Simulation summary

r²SCAN+D3(BJ) run on BS2 (boron disulfide) [P21/c], substitutional Te on the S site (Te(S)) (site 2 of 4), 3.12% Te doping finished: lattice constant a = 6.897 Å, length of lattice vector b = 10.53 Å, c-axis lattice parameter = 7.782 Å, average distance from the impurity site to its closest neighbour = 2.138 Å, relative change in volume per atom = 1.573 %
r²SCAN run on CaFeO2Cl [C2/m] (remark: not the ground state) finished: lattice constant a = 10.06 Å, length of lattice vector b = 3.822 Å, c-axis lattice parameter = 8.744 Å, ρ_calc = 3.323 g/cm³, mean nearest-neighbor separation = 2.164 Å, lattice parameter β (conventional cell) = 103.7 ° [measured: a = 9.969, b = 3.811, c = 8.735 Å (single crystal, 295 K, single-crystal X-ray diffraction, on the paper's own axes)]
r²SCAN run on La3CuSiS7 [P63], Te substituting for S (site 2 of 3), 1 in 14 finished: lattice constant a = 10.42 Å, c-axis lattice parameter = 5.947 Å, average distance from the impurity site to its closest neighbour = 2.505 Å, relative change in volume per atom = 3.173 %
r²SCAN run on TiMo2AlC2 [P63/mmc], V substituting for Mo, 6.25% V finished: lattice constant a = 2.983 Å, c-axis lattice parameter = 18.73 Å, average distance from the dopant site to its 3 nearest neighbors = 2.034 Å, relative change in volume per atom = -0.381 %
r²SCAN run on Sc2ZrS3 [P63/mmc], substitutional Hf on the Zr site (Hf(Zr)), sublattice concentration 1/6 finished: lattice constant a = 3.595 Å, c-axis lattice parameter = 18.97 Å, average distance from the dopant site to its 6 nearest neighbors = 2.613 Å, relative change in volume per atom = -0.251 %
r²SCAN run on HfTa2NbC4 [Pmm2] finished: lattice constant a = 3.185 Å, length of lattice vector b = 4.504 Å, c-axis lattice parameter = 6.387 Å
r²SCAN+D3(BJ) run on PdNb2S6 [C2/m], Mo substituting for Nb, 1 in 6 finished: lattice constant a = 11.83 Å, length of lattice vector b = 3.254 Å, c-axis lattice parameter = 9.889 Å, average distance from the dopant site to its 7 nearest neighbors = 2.457 Å, relative change in volume per atom = -0.993 %
r²SCAN run on LiNbO3-type zinc metatitanate [R3c], substitutional Ir on the Ti site (Ir(Ti)), sublattice concentration 1/8 finished: lattice constant a = 5.098 Å, c-axis lattice parameter = 13.71 Å, average distance from the dopant site to its 3 nearest neighbors = 1.992 Å, relative change in volume per atom = 0.284 %
r²SCAN run on Ba2Pt5Cu5 [Pmmm] finished: lattice constant a = 4.090 Å, length of lattice vector b = 5.570 Å, c-axis lattice parameter = 9.350 Å
GGA-PBEsol run on Mn2Ge [P-62m] finished: lattice constant a = 6.430 Å, c-axis lattice parameter = 3.329 Å, ρ_calc = 7.627 g/cm³, mean nearest-neighbor separation = 2.443 Å, minimum atomic pair distance r_min = 2.366 Å
r²SCAN run on Y2FeIr4P3 [C222], substitutional Au on the Ir site (Au(Ir)) (site 2 of 3), sublattice concentration 1/12 finished: lattice constant a = 5.713 Å, length of lattice vector b = 5.735 Å, c-axis lattice parameter = 9.927 Å, average distance from the dopant site to its 4 nearest neighbors = 2.580 Å, relative change in volume per atom = 1.310 %
r²SCAN run on InGaAl2P4 [I-42m], Sn substituting for Al, 1 in 16 finished: lattice constant a = 5.590 Å, c-axis lattice parameter = 11.14 Å, average distance from the dopant site to its 4 nearest neighbors = 2.519 Å, relative change in volume per atom = 0.560 %
r²SCAN run on Ca2CuO3 (dicalcium cuprate) [Immm], substitutional Zr on the Cu site (Zr(Cu)), 20% Zr doping finished: lattice constant a = 3.248 Å, length of lattice vector b = 3.832 Å, c-axis lattice parameter = 12.43 Å, average distance from the dopant site to its 4 nearest neighbors = 2.011 Å, relative change in volume per atom = 4.066 %
r²SCAN run on alpha-cristobalite SiO2 [P41212], C substituting for Si, 1 in 16 finished: lattice constant a = 4.877 Å, c-axis lattice parameter = 6.796 Å, average distance from the dopant site to its 4 nearest neighbors = 1.391 Å, relative change in volume per atom = -6.065 %
HSE run on AgNb3O8 [Cm] finished: lattice constant a = 13.07 Å, length of lattice vector b = 3.808 Å, c-axis lattice parameter = 7.315 Å, lattice parameter β (conventional cell) = 106.4 °
r²SCAN run on ordered Zr3In0.5Al0.5 [P4/mmm], substitutional Zn on the In site (Zn(In)), sublattice concentration 1/4 finished: lattice constant a = 4.406 Å, c-axis lattice parameter = 8.814 Å, average distance from the dopant site to its 12 nearest neighbors = 3.109 Å, relative change in volume per atom = -1.042 %